Calculated properties

Ge7Si9 (Pm), -1.2% biaxial strain in the (010) plane
functional: Tersoff (force field)
average volume per atom: 20.7 Å^3/atom

Mn2CuAl (Pmmm)
functional: DFT (PBEsol)
average volume per atom: 12.4 Å^3/atom

ordered Cd0.5Hg0.5Se0.5Te0.5 (P3m1)
functional: PET-OMAD-S (machine-learned potential)
average volume per atom: 31.5 Å^3/atom

MgCdSe2 (Aem2)
functional: PET-OMat-S (machine-learned potential)
average volume per atom: 28.4 Å^3/atom

InGa3As2Sb2 (Pm), -3% biaxial strain in the (001) plane
functional: DFT (PBEsol)
average volume per atom: 25.8 Å^3/atom

ordered Hf0.5Zr0.25Ti0.25O2 (I-42m), uniaxially strained by +2% along [110]
functional: PET-OMAD-S (machine-learned potential)
average volume per atom: 10.8 Å^3/atom

MnAu2 (I4/mmm)
functional: DFT (PBE)
average volume per atom: 17.0 Å^3/atom

HfTaSi4 (F222)
functional: DFT (PBE)
average volume per atom: 15.4 Å^3/atom

SiGe (Imm2), -1.5% biaxial strain in the (100) plane
functional: Tersoff (force field)
average volume per atom: 20.8 Å^3/atom

GaAl2N2As (Imm2)
functional: r2SCAN meta-GGA
average volume per atom: 13.8 Å^3/atom

Ta3NbC2 (P2/m)
functional: DFT (PBEsol)
average volume per atom: 13.7 Å^3/atom

GeHfCSn (R3m), at 3 GPa
functional: DFT (PBEsol)
average volume per atom: 19.9 Å^3/atom

Hf4CN2 (I-4m2), ε_biax = -2.4% in the (100) plane
functional: PET-MAD-S 1.6 (machine-learned potential)
average volume per atom: 13.0 Å^3/atom

Y2InGaS6 (P-6m2)
functional: DFT-LDA
average volume per atom: 22.6 Å^3/atom

Co4Ni3Cu (Pmmm), +3% uniaxial strain along [010]
functional: EAM (force field)
average volume per atom: 11.2 Å^3/atom

ordered Mg0.2Cd0.6Zn0.2Te (Cm)
functional: SevenNet-l3i5 (machine-learned potential)
average volume per atom: 34.6 Å^3/atom

KBSi2O6 (P212121), under 3 GPa
functional: PET-OMAD-S+D3(BJ) (machine-learned potential)
average volume per atom: 11.4 Å^3/atom
measured: KBSi2O6 (P212121) at ambient pressure: volume 12.23 Å³/atom (diffraction)

alpha-zirconium, ε_biax = +2% in the (10-10) plane
functional: EAM (force field)
average volume per atom: 23.8 Å^3/atom
measured: unstrained Zr (P63/mmc): volume 23.28 Å³/atom (diffraction)

Sn2SiO2 (I-4m2)
functional: PBE+D3(BJ)
average volume per atom: 18.7 Å^3/atom

MgSn2Cd2S5 (Imm2), ε_biax = +0.8% in the (010) plane
functional: DFT (PBEsol)
average volume per atom: 21.1 Å^3/atom

NbPtSSe3 (P3m1)
functional: PBEsol+D3(BJ)-ATM
average volume per atom: 19.2 Å^3/atom

Al5GaP6 (P31m), ε_biax = +1.6% in the (0001) plane
functional: DFT (PBE)
average volume per atom: 21.4 Å^3/atom

YSc3B4O12 (R32)
functional: DFT (PBEsol)
average volume per atom: 10.7 Å^3/atom

Al3PAs2 (Imm2), uniaxially strained by +2% along [010]
functional: DFT-LDA
average volume per atom: 21.7 Å^3/atom

CuO (P42/mmc)
functional: RPBE
average volume per atom: 11.6 Å^3/atom
measured: CuO (C2/c): volume 10.13 Å³/atom (diffraction)

AlBN2 (P-6m2)
functional: rev-vdW-DF2
average volume per atom: 11.3 Å^3/atom

CoIrSi4 (P4/mmm)
functional: DFT (PBE)
average volume per atom: 14.2 Å^3/atom

Pd (Fm-3m)
functional: DFT (PBEsol)
average volume per atom: 14.7 Å^3/atom
measured: volume 14.71 Å³/atom (diffraction)

KAgBrI (R3m), under 0.5 GPa
functional: MACE-MPA-0+D3(BJ) (machine-learned potential)
average volume per atom: 31.0 Å^3/atom

Bi4SeTe5 (Cm), at 4 GPa
functional: vdW-DF2
average volume per atom: 34.8 Å^3/atom

YbSnWO6 (P4mm)
functional: DFT-LDA
average volume per atom: 13.1 Å^3/atom

naquite (iron monosilicide)
functional: DFT (PBE)
average volume per atom: 11.1 Å^3/atom